Computed values

With r2SCAN+rVV10, we obtain for La3Ni (space group Pnma, no. 62) a cell volume per atom of 29 Å³/atom.
Calculations on Cd3InSbTe3 (space group R3m) with r2SCAN+rVV10 yield a cell volume per atom of 35 Å³/atom.
With r2SCANh, we obtain for Be16Si15CAs16P16 (space group P1, no. 1) a cell volume per atom of 17 Å³/atom.
Calculations on YZrSb (space group I4/mmm) with r2SCAN meta-GGA yield a cell volume per atom of 25 Å³/atom.
With r2SCAN meta-GGA, we obtain for Ag2Ga2TeS3 (space group C2) a cell volume per atom of 24 Å³/atom.
With r2SCAN meta-GGA, we obtain for TmCuGa (space group Imm2, no. 44) a cell volume per atom of 18 Å³/atom.
Calculations on Sm5Ga2Bi (space group I4/mcm) with r2SCAN meta-GGA yield a cell volume per atom of 29 Å³/atom.
With DFT (PBEsol), we obtain for Sc5Pb3 (space group P6_3/mcm, no. 193) a cell volume per atom of 24 Å³/atom. In the lab, it shows a volume of 23.90 Å³/atom (diffraction).
With r2SCAN meta-GGA, we obtain for Ba4CaCuSi8B4O28 (space group Fmm2, no. 42) a cell volume per atom of 13 Å³/atom.
Calculations on Tb2CuAl (space group P4/mmm, no. 123) with r2SCAN meta-GGA yield a cell volume per atom of 22 Å³/atom.
With r2SCAN+rVV10, we obtain for Na3TlAg2O6 (space group C2/m, no. 12) a cell volume per atom of 13 Å³/atom.
With r2SCAN meta-GGA, we obtain for Ba4AgAuO6 (space group Cmcm, no. 63) a cell volume per atom of 18 Å³/atom. When Ba4AgAuO6 (Cmcm) is measured, the volume is 18.22 Å³/atom (diffraction).
With r2SCAN meta-GGA, we obtain for cubic BaFeO3 a cell volume per atom of 12 Å³/atom. Experiment gives BaFeO3 (R3m) a volume of 13.08 Å³/atom (293 K, diffraction).
Calculations on Y5AsS4 (space group Immm, no. 71) with r2SCAN meta-GGA yield a cell volume per atom of 22 Å³/atom.
With r2SCAN+rVV10, we obtain for Ca5Sb2Te2 (space group Cmce, no. 64) a cell volume per atom of 31 Å³/atom.
Calculations on Sc6Ni2In (space group Immm, no. 71) with r2SCAN meta-GGA yield a cell volume per atom of 20 Å³/atom.
Calculations on LiMoO2 (space group P-1) with r2SCAN meta-GGA yield a cell volume per atom of 9 Å³/atom.
With r2SCAN meta-GGA, we obtain for Zr3CoN (space group Cmcm, no. 63) a cell volume per atom of 16 Å³/atom.
With r2SCAN+rVV10, we obtain for Fe3CoGa (space group Cm, no. 8) a cell volume per atom of 12 Å³/atom.
Calculations on PdCu2Zn5 (space group I4/mmm, no. 139) with r2SCAN meta-GGA yield a cell volume per atom of 13 Å³/atom.
Calculations on LuAg16Al8B7S32 (space group I-4) with B3LYP yield a cell volume per atom of 20 Å³/atom.
Calculations on NaMgSb (space group P4/nmm, no. 129) with r2SCAN meta-GGA yield a cell volume per atom of 27 Å³/atom. When it is measured, the volume is 27.57 Å³/atom (diffraction).
Calculations on ScMg2Ag (space group F-43m) with r2SCAN meta-GGA yield a cell volume per atom of 20 Å³/atom.
With r2SCAN+U, we obtain for Ca5VO6 (space group C2/m, no. 12) a cell volume per atom of 13 Å³/atom.